Calculated properties

HSE12s predicts that tetragonal FeRhNi<sub>2</sub> (I4/mmm) has an average DOS within approximately ±0.2 eV of the Fermi level of 0.346 states/eV per atom, a near-E<sub>F</sub> spin polarization of -45.38 % and a maximum site-projected spin moment of 3.600 μB. Hartree-Fock predicts that Mg2HgZnS4 (P3m1) has a theoretical maximum gap around the Fermi energy of 8.463 eV and a theoretical ε(lowest unoccupied) − ε(highest occupied) of 8.463 eV. r2SCAN predicts that Hf2Cu2Ga (P4/mbm) has a formation energy per atom of -0.31 eV atom⁻¹. PBEsol predicts that silver at the gold position (Ag<sub>Au</sub>) in tetragonal LaAu<sub>2</sub>Ge<sub>2</sub> (I4/mmm) (1 in every 10 substituted) has an average DOS within approximately ±0.4 eV of the Fermi level of 0.287 states/eV per atom. LDA+U predicts that nitrogen at the oxygen position (N<sub>O</sub>) (site 3 of 3) in monoclinic KFeTi<sub>2</sub>O<sub>6</sub> (C2/c) (1 in every 24 substituted) (remark: not the ground state) has a total magnetization of the cell of 19 μB and a maximum site-projected spin moment of 4.079 μB. r²SCAN+rVV10 predicts that Sc4Co3Zn (P4/mmm) has an average DOS within approximately ±0.4 eV of the Fermi level of 0.507 states/eV per atom, a near-E<sub>F</sub> spin polarization of 16.12 % and a maximum site-projected spin moment of 1.189 μB. r2SCAN gives Zr substituting for Ti in TiNb6Ga (Amm2) (1 in 4) an average DOS within approximately ±0.4 eV of the Fermi level of 0.992 states/eV per atom. HSE06 gives germanium at the magnesium position (Ge<sub>Mg</sub>) in wurtz-stannite MgCu<sub>2</sub>SiS<sub>4</sub> (1 in every 4 substituted) a theoretical maximum gap around the Fermi energy of 2.753 eV and a theoretical ε(lowest unoccupied) − ε(highest occupied) of 2.753 eV. As measured, undoped MgCu2SiS4 (Pmn21) has a band gap of 3.2 eV (powder, UV/Vis/NIR diffuse reflectance). r²SCAN+D4+SOC gives a neutral missing selenium atom (v<sub>Se</sub>) in tetragonal Ga<sub>2</sub>SSe<sub>2</sub> (I4<sub>1</sub>md) (pure-element reservoirs, 30-atom supercell) (remark: doubtful: it includes the strain energy of another functional's geometry) a defect formation enthalpy ΔH<sub>f</sub> of 2.39 eV. PBEsol predicts that Ni8Cu2Au (C2/m) has a mean atomic volume of 11.2 Å³/atom. LDA predicts that a (100) slab of tetragonal AgZnVO<sub>4</sub> (I-4) (12.6 Å thick film) has a valence band maximum below the vacuum level of 7.24 eV. r2SCAN predicts that a neutral missing selenium atom (v<sub>Se</sub>) in a sheet of Mg<sub>2</sub>SeI<sub>2</sub> (35-site supercell) has a valence band maximum below the vacuum level of 4.82 eV.